Calculated properties

With rev-vdW-DF2, we obtain for Ca2In2S5 (P-3m1) a volume of 25 Å³/atom.
When Cu3Sn (Pmmn) is measured, the shear modulus is 46.7 GPa (ultrasonic pulse-echo). When Cu3Sn (ε, orthorhombic, Cmcm) is measured, the Young's modulus is 133.49 GPa. With r2SCAN, we obtain for Cu$_3$Sn (#194) a shear modulus of 47 GPa and a Young's modulus of 126 GPa.
Calculations on a (011)-oriented Hf$_4$GaC$_2$ surface (#63) with r2SCAN yield a surface energy of 2.3 J/m2.
Calculations on Zr$_{15}$WO$_{32}$ (#121) with r2SCAN yield a shear modulus of 73 GPa and a Young's modulus of 194 GPa.
Calculations on a (01$\bar{1}$2)-oriented 1:2 ordered perovskite Ba$_3$CaNb$_2$O$_9$ surface with r2SCAN yield a surface energy of 0.8 J/m2.
With r2SCAN, we obtain for the neutral V$_{\mathrm{Cu}}$ defect in stannite-type Cu$_2$ZnSiSe$_4$ (Cu-rich limit) a formation energy of 0.1 eV.
Calculations on CaAgAsO$_4$ (#62) with HSE06 yield a calculated band gap of 3.4 eV.
With r2SCAN, we obtain for Hf4Co2In5 (Pbam) a shear modulus of 56 GPa and a Young's modulus of 143 GPa.